DFT-HSE06 predicts that orthorhombic LaScO3 (Pnma) has a calculated Eg^dir of 5.87 eV, a mass density of 5.81 g cm⁻³ and a decomposition energy (negative if stable) of -43 meV/atom. Experiment gives it a band gap of 6.0 eV (onset of optical conductivity) and a density of 5.786 g/cm³ (perovskite, from unit-cell volume).
DFT-HSE06 gives Cd₄ZnO₅ (R3m, #160) a calculated Eg^dir of 1.08 eV. Measurements on Cd0.8Zn0.2O (alloy, Fm-3m) find an optical gap of 2.52 eV (film, Optical gap).
DFT-HSE06 predicts that TbAs3S6 (P21/m) (remark: 4f levels left out) has a calculated Eg^dir of 1.33 eV.
HSE06+D3 gives GaGeTe (R-3m) a calculated Eg^dir of 0.91 eV, a calculated electronic band gap Eg with SOC included of 0.60 eV, a mass density of 5.64 g cm⁻³ and a decomposition energy (negative if stable) of -1 meV/atom. When it is measured, the density is 5.46 g/cm³ (rhombohedral, calculated from lattice parameters, X-ray).